Calculated properties

CaH2 in Fm-3m by revTPSS => volume per atom 13 Å^3/atom; vs observed: CaH2 (Pnma): volume 11.98 Å³/atom (diffraction)
wurtzite ZnSe in #186 by PBEsol => volume per atom 22 Å^3/atom; vs observed: volume 22.39 Å³/atom (diffraction)